GaB2AsSb2 [#44] was studied in GGA-PBEsol, where its atomic volume equals 19.4 Å³ per atom. Cu3AsS4 [#215] was studied in r²SCAN, where its calculated band-gap energy equals 0.00 eV. In the lab, Cu3AsS4 (Pmn21) shows a band gap of 1.24 eV. B1 columbium carbide was studied in PET-OMAD-S (machine-learned potential), where its atomic volume equals 11.0 Å³ per atom. In experiments on it, the volume is 11.16 Å³/atom (diffraction). HfWS3Se [#156] was studied in LDA (VWN), where its D(E_F) equals 0.256 states/eV per atom. Within GGA-PBEsol, Pb3ZrTi2O9 [#25] ((001) in-plane biaxial strain of -0.5%) (remark: doubtful) is found to have an electron band mass of 1.08 m0. PtCo3SiS2 [#166] (P = 5 GPa) was studied in GGA-PBEsol, where its ΔV/V equals -3.506 %. HfZr2S6 [P-3m1] was studied in GGA-PBE (remark: doubtful: it includes the strain energy of another functional's geometry), where its formation energy per atom equals -1.32 eV per atom. Within GGA-PBE, hafnium(IV) silicate [#113] is found to have a static dielectric constant κ of 35.7. In experiments on HfSiO4 (amorphous), the static permittivity is 15.